Calculated properties

MACE-MPA-0 (machine-learned potential) predicts that Ru4Ge3Sn (R3) (+1.6% biaxial strain in the (0001) plane) has a strain-induced change in total energy of 7.503 meV atom⁻¹ and an avg. in-plane stress (+ = tension) of 4.700 GPa.
Measurements on BFe (Pnma) find a = 5.51, b = 2.95, c = 4.06 Å (powder, room-temperature XRD, on the paper's own axes). Measurements on unstrained BFe (orthorhombic, Pnma) find a density of 6.7 g/cm³. DFT (PBE) predicts that β-BFe (+2.4% biaxial strain in the (001) plane) has a lattice parameter a of 5.540 Å, a cell parameter along the b axis of 3.017 Å, a unit-cell parameter c of 3.928 Å, a mass per unit volume of 6.744 g/cc, an average nearest-neighbor distance of 1.967 Å and a minimum first-shell distance around B of 1.812 Å.
PET-OMat-S (machine-learned potential) gives HfZr2NbO8 (P-4m2) a C44 of 12.22 GPa.
DFT (PBE) gives Li₃NbS₄ (No. 215) a computed band gap Eg of 2.80 eV.
AM05 gives CuO (No. 194) (at 2.5 GPa) (remark: doubtful) an electronic density of states near the Fermi level (within about 0.4 eV) of 0.972 states/eV per atom.
DFT (PBE) predicts that GaIn₄Sb₅ (No. 160) (-1% uniaxial strain along [11-20]) (remark: doubtful: the k-mesh, or the interpolation on it, may be too coarse) has an electronic density of states near the Fermi level (within about 0.2 eV) of 0.028 states/eV per atom.
DFT (r2SCAN) predicts that SnTeZr (No. 129) (remark: without LO-TO splitting) has a top zone-centre optical mode of 211 cm-1.
In the lab, unstrained SrTiO3 (cubic perovskite, Pm-3m) shows a highest zone-centre phonon of 546 cm⁻¹ (earlier experimental reports). DFT (PBE) predicts that SrTiO3 (Amm2) (-2% biaxial strain in the (010) plane) (remark: without LO-TO splitting) has a top zone-centre optical mode of 557 cm-1.